Computed values

* Ag2FeSiS4 [Fmm2]: TM electron effective mass 1.58 m_0
* L12 Mg3In [Pm-3m]: DFT-r2SCAN density of electronic states g(E) within roughly 0.2 eV on either side of the Fermi level 0.368 states/eV per atom, mean magnitude of the group velocity on the Fermi surface 10.89 10⁵ m/s, orientationally averaged unscreened plasma frequency 7.845 eV, (ρλ)_avg over directions 9.554 10⁻¹⁶ Ω m²
* Zr2In2N [R-3m]: DFT-HSE06 E_form -0.93 eV per atom
* Hf2TiS2Se4 [P3m1]: DFT (LDA) calculated bandgap 0.00 eV
* GaAlS3 [R3c]: DFT (LDA) (remark: doubtful) electron effective mass 0.45 m_0
* Li2CuP [F-43m]: DFT-PBEsol cell volume per atom 11.6 Å³/atom [experiment: Li2CuP (P-3m1): volume 13.68 Å³/atom (diffraction)]
* Sr2NiAuP2 [P-6m2]: DFT-PBEsol elastic constant C33 104.3 GPa, elastic constant C44 36.66 GPa, Poisson's ratio (Hill) 0.282, polycrystalline longitudinal elastic wave velocity v_l 4.527 km s⁻¹, isotropic aggregate V_S 2.496 km s⁻¹, Debye temperature from elastic wave velocities 299.9 K
* YSeI [Pmmn], -3% (001) biaxial strain, out-of-plane dimension fixed: rVV10 calculated smallest direct gap 1.756 eV
* Pd2NiIn4 [R-3m]: MACE-MPA-0 (machine-learned potential) cell volume per atom 21.1 Å³/atom
* TaMo7 [P4/mmm]: BLYP cell volume per atom 16.7 Å³/atom
* LaCuAs [P6_3/mmc], with the lattice vectors of LaAgAs: HISS (remark: without LO-TO splitting) highest phonon wavenumber at q = 0 (without LO–TO splitting) 155 cm⁻¹
* TiTa3Si2 [Fmm2], +1% biaxial strain in the (001) plane: DFT-HSE06 cell volume per atom 16.0 Å³/atom
* Zn5AuCu2 [I4/mmm], with the lattice vectors of Pd5AuCu2: DFT-PBEsol phonon resistivity ρ_ph parallel to c at T = 300 K 6.086 μΩ-cm
* HfV3Al2C2 [P3m1]: DFT-PBEsol E_form -0.56 eV per atom
* La2CuAl [Pmm2]: WC density of electronic states g(E) within roughly 0.2 eV on either side of the Fermi level 0.715 states/eV per atom, mean magnitude of the group velocity on the Fermi surface 3.060 10⁵ m/s
* Au2As [Immm]: DFT (LDA) cell volume per atom 19.0 Å³/atom
* BaBi2O4 [R-3m]: r2SCAN+rVV10 crystal density 8.334 g cm⁻³, mean distance to the closest neighbouring atom 2.445 Å, unit-cell parameter a 3.708 Å, lattice parameter c 31.09 Å, average distance from the O site to its first coordination shell 2.538 Å
* ordered SnS1.5Se0.5 [Pmn2_1]: HSE06+D3(BJ) calculated bandgap 1.58 eV
* MoSi3C4 [Cm]: optB88-vdW density of electronic states g(E) within roughly 0.2 eV on either side of the Fermi level 0.305 states/eV per atom
* Li5Zn4 [P-3m1]: DFT-HSE06 density of electronic states g(E) within roughly 0.2 eV on either side of the Fermi level 0.295 states/eV per atom
* Ba2CuZn [R3m], at 4.5 GPa: DFT-r2SCAN calculated bandgap 0.00 eV
* InZnRhO4 [Imma]: DFT-PBEsol hole effective mass (harmonic mean over directions) 1.958 m_0, VRH shear modulus G 53.02 GPa, Young's modulus (Voigt–Reuss–Hill average) 143.7 GPa, highest zone-center phonon frequency of the computed cell 608.5 cm⁻¹, Poisson's ratio (Hill) 0.355, polycrystalline longitudinal elastic wave velocity v_l 5.809 km s⁻¹
* ZrVNbN3 [P3m1]: vdW-DF3-opt1 cell volume per atom 10.4 Å³/atom
* Zr4InO2S [P-6m2]: DFT-PBEsol E_form -1.75 eV per atom
* ZrGeO4 [I4_1/amd]: PET-MAD-S 1.6 (machine-learned potential) (remark: without LO-TO splitting) highest phonon wavenumber at q = 0 (without LO–TO splitting) 901 cm⁻¹ [experiment: ZrGeO4 (I41/a): highest zone-centre phonon 802 cm⁻¹ (powder, Raman spectroscopy)]
* Al4Se3SH4 [P1]: HSE06+D3(BJ) (remark: doubtful: the cell and its end members may not have kept one structure) ΔE_mix vs. P1 AlSeH and P1 AlSH 3.315 meV atom⁻¹
* Ti2CAs [P6_3/mmc]: DFT-PBEsol lowest optical-branch frequency at the BZ center (negative for an imaginary mode) 121.5 cm⁻¹, phonon-limited in-plane resistivity ρ_ab at 300 K 34.23 μΩ-cm, phonon resistivity ρ_ph parallel to c at T = 300 K 18.75 μΩ-cm, electron-phonon coupling strength λ 0.503, electronic mean free path at T = 300 K 4.673 nm
* CaSnF6 [P312]: QSGW calculated bandgap 12.05 eV
* SrLaAgIn [F-43m]: DFT (LDA) cell volume per atom 27.9 Å³/atom
* HfSiC2 [P3m1], uniaxial strain ε = +1% along [0001]: PET-OMAD-S+D3(BJ) (machine-learned potential) cell volume per atom 12.8 Å³/atom
* rutile SnO2 [P42/mnm], +1.5% biaxial strain in the (100) plane, other dimensions held: MGGAC calculated bandgap 1.88 eV [experiment: SnO2 (P42/mnm): band gap 3.7 eV (n-type)]
* Ti5VC3 [P31m]: DFT-r2SCAN crystal density 4.710 g cm⁻³, mean distance to the closest neighbouring atom 2.071 Å, unit-cell parameter a 5.244 Å, lattice parameter c 4.830 Å, average nearest-neighbor distance at the 3-coordinate V site 2.030 Å